DFT results

TiV5W2 (space group I4/mmm, no. 139), titanium-site scandium (Sc_Ti), substituted fraction x = 1/4 by r²SCAN -> unit-cell parameter a 6.140 Å, lattice constant c 6.117 Å, mean dopant–neighbour distance over the 8 closest atoms 2.698 Å, relative change in mean atomic volume 0.841 %
Ca3Al2P4 (space group C2/c, no. 15) by r²SCAN -> unit-cell parameter a 12.63 Å, b-axis length 9.821 Å, lattice constant c 6.459 Å
Mn7Fe9 (space group Pm-3m, no. 221) by PBEsol -> unit-cell parameter a 5.550 Å
Sc2HfRu3 (space group P-3m1, no. 164), ruthenium-site nickel (Ni_Ru) (next to 1 Hf and 7 Sc), substituted fraction x = 1/18 by r²SCAN -> unit-cell parameter a 4.530 Å, lattice constant c 11.07 Å, mean dopant–neighbour distance over the 8 closest atoms 2.776 Å, relative change in mean atomic volume -0.217 %
Sr2AuCu3As4 (space group P-4m2), Al substituting for As (site 1 of 3), 1 in 16 by r²SCAN -> unit-cell parameter a 4.350 Å, lattice constant c 10.26 Å, mean dopant–neighbour distance over the 4 closest atoms 2.524 Å, relative change in mean atomic volume -0.137 %
Ca2FeSbO6 (space group P21/c), Mn substituting for Fe, 1 in 4 by HSE06 (remark: not the ground state) -> unit-cell parameter a 5.440 Å, b-axis length 5.573 Å, lattice constant c 9.407 Å, mean dopant–neighbour distance over the 6 closest atoms 2.018 Å, relative change in mean atomic volume -0.099 %
NiAs-type PtSn (space group P63/mmc), Co substituting for Sn, 1 in 16 by PBEsol -> unit-cell parameter a 4.095 Å, lattice constant c 5.443 Å, mean dopant–neighbour distance over the 6 closest atoms 2.655 Å, relative change in mean atomic volume -1.293 %
Ga6AsSb5 (space group R3, no. 146), gallium-site lead (Pb_Ga) (site 4 of 4), substituted fraction x = 1/12 by r²SCAN -> unit-cell parameter a 7.489 Å, lattice constant c 21.22 Å, mean dopant–neighbour distance over the 4 closest atoms 2.929 Å, relative change in mean atomic volume 3.251 %
H2CuSe2O6 (space group P21/c, no. 14) by r²SCAN (remark: not the ground state) -> unit-cell parameter a 5.852 Å, b-axis length 7.328 Å, lattice constant c 8.575 Å
SrAg2Al5 (space group Immm, no. 71) by r²SCAN -> unit-cell parameter a 4.177 Å, b-axis length 7.498 Å, lattice constant c 10.12 Å
SrAgBiSe3 (space group P21/m, no. 11) by r²SCAN -> unit-cell parameter a 8.633 Å, b-axis length 4.228 Å, lattice constant c 9.307 Å
Mn2CoNi5 (space group P4/mmm), Fe substituting for Mn (next to 12 Ni), 1 in 8 by r²SCAN -> unit-cell parameter a 3.575 Å, lattice constant c 7.032 Å, mean dopant–neighbour distance over the 12 closest atoms 2.493 Å, relative change in mean atomic volume -0.523 %
Na2Pb2S3 (space group C2/m) by HSE06 -> unit-cell parameter a 14.06 Å, b-axis length 4.304 Å, lattice constant c 7.130 Å, theoretical density 4.565 g/cm3, average distance from each atom to its closest neighbor 2.683 Å, β (conventional cell) 110.3 °
Ti3Si (space group Cmcm), Ge substituting for Si, 1 in 8 by r²SCAN (remark: doubtful: the cells may differ in a second way, such as a distortion that only some of them made, so their differences needn't come from the stated change) -> unit-cell parameter a 6.040 Å, b-axis length 9.153 Å, lattice constant c 4.508 Å, mean dopant–neighbour distance over the 12 closest atoms 2.824 Å, relative change in mean atomic volume 0.817 %
Lu2V2SeO7 (space group P1, no. 1), closely spaced dopants by r²SCAN -> unit-cell parameter a 6.593 Å, b-axis length 6.721 Å, lattice constant c 7.910 Å, shortest Se–Se distance 2.329 Å
Ge2N2O (space group Cmc21) by HSE06 -> unit-cell parameter a 9.355 Å, b-axis length 5.790 Å, lattice constant c 5.132 Å [measured: a = 9.312, b = 5.755, c = 5.105 Å (time-of-flight neutron diffraction, on the paper's own axes)]